{"compound": "WSSe", "space_group": "P3̄m1, No. 164", "method": "HSE06@PBE", "calculated smallest direct gap [eV]": 2.279, "observed": "WSSe (alloy, P63/mmc): optical gap 1.77 eV (1 layer, micro-photoluminescence peak)"}
{"compound": "ordered Mg₀.₄Zn₀.₆O", "space_group": "Cm, No. 8", "system": "+1.5% shear strain between [010] and [001]", "method": "MACE-MPA-0 (machine-learned potential)", "energy relative to the unstrained cell [meV/atom]": 0.335, "shear stress [GPa]": 0.581}
{"compound": "VWO₅", "space_group": "Pmn2₁, No. 31", "system": "-1.2% biaxial strain in the (001) plane", "method": "LDA", "density of states within about 0.4 eV of the Fermi level [states/eV per atom]": 0.250, "spin polarisation near the Fermi level [%]": 61.20, "largest spin moment on one atom [μB]": 0.711}
{"compound": "YSc₃Al₂N₆", "space_group": "P3m1, No. 156", "system": "P3m1 order with 17% unlike pairs", "method": "PET-OMAD-S (machine-learned potential)", "volume [Å³/atom]": 11}
{"compound": "Ba₂ZrTiO₆", "space_group": "P4/mmm, No. 123", "system": "+3% uniaxial strain along [110]", "method": "PBEsol", "lattice constant a [Å]": 5.824, "lattice constant c [Å]": 4.076, "density [g/cm³]": 6.126, "mean distance to the nearest neighbour [Å]": 2.181, "shortest distance from Ti to its first shell of neighbours [Å]": 1.956, "longest distance from Ti to its first shell of neighbours [Å]": 2.043}
{"compound": "Hf₂ZrS₆", "space_group": "P3̄m1, No. 164", "method": "HSE06@PBE", "calculated band gap [eV]": 1.7}
{"compound": "PtCoGeSi", "space_group": "Pmn2₁, No. 31", "method": "revPBE", "calculated band gap [eV]": 0.0}
{"compound": "ScNbO4", "space_group": "P-4m2", "system": "at 8 GPa", "method": "rev-vdW-DF2", "calculated smallest direct gap [eV]": 2.075, "observed": "ScNbO4 (monoclinic wolframite-type, P2/c) at ambient pressure: band gap 4.8 eV (powder, UV-vis diffuse reflectance)"}
{"compound": "TiMoSe₄", "space_group": "Pmma, No. 51", "system": "at 2 GPa", "method": "PBE+D3(BJ)", "density of states within about 0.4 eV of the Fermi level [states/eV per atom]": 0.599}
{"compound": "SrCa₃Zn₂N₄", "space_group": "Amm2, No. 38", "system": "+0.75% biaxial strain in the (001) plane", "method": "r²SCAN", "volume [Å³/atom]": 17}
{"compound": "ZrReS4", "space_group": "P-6m2", "method": "LDA", "density of states within about 0.2 eV of the Fermi level [states/eV per atom]": 0.580, "largest spin moment on one atom [μB]": 0.000}
{"compound": "Ti₃W₉Al₄", "space_group": "C2, No. 5", "system": "+0.8% biaxial strain in the (001) plane", "method": "MACE-MPA-0 (machine-learned potential)", "energy relative to the unstrained cell [meV/atom]": 2.993, "mean in-plane stress, positive in tension [GPa]": 3.774}
{"compound": "GeSe", "system": "sheet, +4.8% uniaxial strain along a shortest lattice vector, other dimensions held", "method": "PBEsol", "calculated smallest direct gap [eV]": 1.037}
{"compound": "PtSi", "space_group": "F-43m", "method": "PBE", "density of states within about 0.2 eV of the Fermi level [states/eV per atom]": 0.412, "mean Fermi velocity [10⁵ m/s]": 9.462, "shear modulus (Hill average) [GPa]": 3.13, "Young's modulus (Hill average) [GPa]": 9.31, "energy relative to the Pnma structure [meV/atom]": 261.6}
{"compound": "Au2Ge2S5", "space_group": "P-3m1", "method": "PBE+SOC", "calculated band gap [eV]": 0.0}
{"compound": "Lu₂GaScO₆", "space_group": "P6̄m2, No. 187", "method": "r2SCANh", "calculated band gap [eV]": 4.4}
{"compound": "FeNiCdPb", "space_group": "P4mm, No. 99", "method": "PBEsol", "density of states within about 0.2 eV of the Fermi level [states/eV per atom]": 0.895, "mean Fermi velocity [10⁵ m/s]": 2.731, "spin polarisation near the Fermi level [%]": -59.69, "largest spin moment on one atom [μB]": 2.578}
{"compound": "ilmenite-type lithium tantalate", "method": "RPBE", "hole mass (harmonic mean over directions) [m_e]": 1.937}
{"compound": "β-brass (CuZn)", "space_group": "Pm3̄m, No. 221", "method": "LDA", "density of states within about 0.2 eV of the Fermi level [states/eV per atom]": 0.236, "mean Fermi velocity [10⁵ m/s]": 13.15, "shear modulus (Hill average) [GPa]": 40.43, "Young's modulus (Hill average) [GPa]": 111.5, "elastic constant C11 [GPa]": 163.1, "elastic constant C12 [GPa]": 149.8, "observed": "shear modulus 36.9 GPa (298 K, Hill average of single-crystal elastic constants, ultrasonic), C11 129.1 GPa (bcc, single crystal, ordered), C12 110 GPa (B2, single crystal, 298 K); CuZn (bcc): Young's modulus 98.067 GPa (polycrystal)"}
{"compound": "MoPt", "space_group": "P-3m1", "method": "r²SCAN", "volume [Å³/atom]": 16}
{"compound": "PtReS₄", "space_group": "P2/m, No. 10", "method": "rVV10", "remark": "doubtful: it includes the strain energy of another functional's geometry", "formation energy [eV/atom]": -0.3}
{"compound": "InAl3P2Sb2", "space_group": "Pm", "method": "MACE-MPA-0 (machine-learned potential)", "formation energy [eV/atom]": -0.3}
{"compound": "Hf₃SnO₈", "space_group": "C222, No. 21", "method": "MACE-MPA-0 (machine-learned potential)", "volume [Å³/atom]": 14}
{"compound": "In2GaSb3", "space_group": "Cm", "method": "PBE", "volume [Å³/atom]": 34}